We ran DFT (r2SCAN) on orthorhombic Li2ZnAl2S5 in No. 33 and found that its average volume per atom is 19.8 Å³ per atom. We ran DFT (r2SCAN) on rhombohedral Lu3Mg2CrS8 in No. 166 and found that its average volume per atom is 22.3 Å³ per atom. We ran DFT (PBE) on trigonal Cs2TeO3 in No. 164 and found that its average volume per atom is 28.4 Å³ per atom. We ran DFT (r2SCAN) on orthorhombic LuYCo2Ge4 in No. 51 and found that its average volume per atom is 17.2 Å³ per atom. When hexagonal LiSrAs in No. 194 is calculated with DFT (PBE), the average volume per atom is 24.0 Å³ per atom. In experiments on LiSrAs (Pnma), the volume is 23.13 Å³/atom (295 K, diffraction). When orthorhombic MgB2C2 in No. 44 is calculated with DFT (r2SCAN), the average volume per atom is 9.4 Å³ per atom. When orthorhombic FeOBr in No. 29 is calculated with r2SCAN+U, the average volume per atom is 22.9 Å³ per atom. We ran DFT (r2SCAN) on hexagonal LaAuGe in No. 186 and found that its average volume per atom is 24.0 Å³ per atom. Experiment gives LaAuGe (P63mc) a volume of 23.45 Å³/atom (diffraction). We ran r2SCAN+U on orthorhombic CoUO4 in No. 74 and found that its average volume per atom is 12.3 Å³ per atom. Experiment gives CoUO4 (Imma) a volume of 12.23 Å³/atom (diffraction). We ran r2SCAN+rVV10 on rhombohedral NiCr3O6 in No. 146 and found that its average volume per atom is 9.4 Å³ per atom. We ran r2SCAN+U on cubic Ac2MnPdO6 in No. 225 and found that its average volume per atom is 12.9 Å³ per atom. We ran DFT (r2SCAN) on trigonal BaTiWO6 in No. 150 and found that its average volume per atom is 14.9 Å³ per atom. When trigonal LaLuO3 in No. 156 is calculated with hybrid DFT (HSE06), the average volume per atom is 14.6 Å³ per atom. We ran DFT (r2SCAN) on monoclinic RaLuCuSe3 in No. 11 and found that its average volume per atom is 27.4 Å³ per atom. We ran DFT (r2SCAN) on hexagonal Ti2PbCBi2 in No. 194 and found that its average volume per atom is 21.4 Å³ per atom. When monoclinic Cs2Ta3I6Cl3 in No. 12 is calculated with rev-vdW-DF2, the average volume per atom is 36.5 Å³ per atom.